DFT results

β-SnS in #63, +1% isotropic strain within the (001) plane by DFT (PBEsol) -> volume 23 Å³/atom; vs measured: unstrained SnS (Pnma): volume 24.54 Å³/atom (diffraction)
CrPdSe4 in #10, spin-unpolarized by DFT-LDA (remark: doubtful: it includes the strain energy of another functional's geometry) -> E − E(FM start) 439.4 meV per Cr atom
GaCoMn4 in #12 by DFT (PBEsol) (remark: doubtful) -> near-Fermi-level density of states (DOS, window half-width ≈ 0.2 eV) 0.877 states/eV per atom, spin polarization near the Fermi level -6.85 %, largest atomic spin magnetic moment 1.971 Bohr magnetons
FeRuO4 in Imm2 by r2SCAN meta-GGA (remark: doubtful: the cell isn't fully relaxed) -> net magnetization 0.0 μB per atom
C2N2 in #61 by vdW-DF3-opt2 -> calculated band-gap energy 4.8 eV
In3CuLu4 in #123, +1.6% isotropic strain within the (001) plane by r2SCAN meta-GGA -> volume 24 Å³/atom
In5AsAlP7 in R3m, -3% biaxial strain in the (0001) plane by GFN1-xTB (tight binding) -> E_strain 20.63 meV per atom, average in-plane stress (tensile positive) -4.563 GPa
Sn2S3Se, atomically thin sheet by DFT-LDA -> VBM depth below vacuum 6.5 eV
Ag2CoSc3 in #65 by HSE06 hybrid DFT -> near-Fermi-level density of states (DOS, window half-width ≈ 0.4 eV) 0.550 states/eV per atom
NaO3I in R3m by r2SCAN meta-GGA -> volume 18 Å³/atom; vs measured: NaO3I (Pna21): volume 14.94 Å³/atom (diffraction)
GeSb in #53, lattice fixed to that of SnSb by DFT (PBEsol) -> calculated band-gap energy 0.0 eV
Cu3Co4Fe in #47, +3% isotropic strain within the (100) plane by EAM (force field) -> E_strain 5.805 meV per atom, average in-plane stress (tensile positive) 2.280 GPa
Hf4BC3 in #221, [111] axis strained uniaxially by +1.6% by PET-MAD-S 1.6 (machine-learned potential) -> E_strain 3.391 meV per atom, σ (uniaxial, tension positive) 5.426 GPa
In2Ga2GeO8 in C2/m by PBEsol+D3 (remark: doubtful: it includes the strain energy of another functional's geometry) -> formation energy from the elements -1.8 eV atom⁻¹
GdSn3 in Pm-3m by PBEsol+U (remark: not the ground state) -> near-Fermi-level density of states (DOS, window half-width ≈ 0.2 eV) 0.573 states/eV per atom, average Fermi velocity 7.090 10⁵ m/s, largest atomic spin magnetic moment 7.105 Bohr magnetons
ScYLa2O6 in #14, +1.6% isotropic strain within the (001) plane by HSE06 hybrid DFT -> volume 14 Å³/atom
Pt2Nb2S7Te in #6 by r²SCAN+D3(BJ) -> D_calc 6.061 g cm⁻³, average nearest-neighbor distance 2.443 Å, cell parameter a 6.079 Å, lattice parameter b 3.470 Å, unit-cell parameter c 12.23 Å, angle β between the conventional lattice vectors a and c 99.77 °
TiSnSSe3 in #6 by vdW-DF2 -> near-Fermi-level density of states (DOS, window half-width ≈ 0.2 eV) 0.296 states/eV per atom
Mn2Nb5Ta5 in #25, Pmm2 atomic arrangement with 52% mixed pairs by DFT (PBEsol) -> volume 16 Å³/atom
Co6TaMg in #123 by r2SCAN meta-GGA -> elastic constant C13 144.6 GPa, elastic constant C33 236.3 GPa, elastic constant C44 133.2 GPa, largest atomic spin magnetic moment 1.611 Bohr magnetons, ν_VRH 0.314, longitudinal acoustic velocity (polycrystalline average) 5.429 km/s
GaIn7Sb8 in #115 by r2SCAN meta-GGA -> cell parameter a 4.602 Å, unit-cell parameter c 26.02 Å, D_calc 5.565 g cm⁻³, average nearest-neighbor distance 2.811 Å, smallest first-neighbour distance of gallium 2.718 Å, longest Ga bond length in the first coordination shell 2.718 Å
MnFe5Al4 in P4/mmm by SevenNet-l3i5 (machine-learned potential) -> bulk modulus 177 GPa
Ni8Co4Fe in #12, under 6 GPa pressure by HSE06 hybrid DFT -> near-Fermi-level density of states (DOS, window half-width ≈ 0.4 eV) 0.336 states/eV per atom, spin polarization near the Fermi level -39.82 %, largest atomic spin magnetic moment 3.279 Bohr magnetons
GaYSe3 in #62 by TPSS (remark: doubtful: it includes the strain energy of another functional's geometry) -> formation energy from the elements -1.2 eV atom⁻¹
Ba5Se2S2Te in #71 by HSE06 hybrid DFT -> calculated smallest valence-to-conduction band gap at the same k-point 2.792 eV
AlIn5N4Sb2 in #25 by PET-OMat-S (machine-learned potential) -> volume 20 Å³/atom
HfIn2MgO6 in #148, [1-100] axis strained uniaxially by -1% by HSE06 hybrid DFT -> cell parameter a 5.376 Å, unit-cell parameter c 14.66 Å, D_calc 7.123 g cm⁻³, average nearest-neighbor distance 2.080 Å, smallest first-neighbour distance of oxygen 2.075 Å, longest O bond length in the first coordination shell 2.374 Å
NbSeS in #156 by r²SCAN+D3(BJ) -> volume 21 Å³/atom
Al2Mo5W in #115 by EAM (force field) -> G_VRH 104.6 GPa, polycrystalline Young's modulus (Hill) 272.1 GPa, elastic constant C11 400.9 GPa, elastic constant C12 135.1 GPa, elastic constant C13 140.1 GPa, elastic constant C33 419.8 GPa
FeCr3 in #63, -0.8% isotropic strain within the (001) plane by PET-OMat-S (machine-learned potential) -> E_strain 1.640 meV per atom, average in-plane stress (tensile positive) -2.896 GPa
Al4Cu2Co in #12 by r2SCAN meta-GGA -> cell parameter a 8.335 Å, lattice parameter b 2.774 Å, unit-cell parameter c 8.011 Å, D_calc 5.277 g cm⁻³, average nearest-neighbor distance 2.526 Å, angle β between the conventional lattice vectors a and c 93.11 °
HfZrSe2Te2 in #10, [100] axis strained uniaxially by +1.5% by rVV10 -> E_strain 0.721 meV per atom, σ (uniaxial, tension positive) 0.526 GPa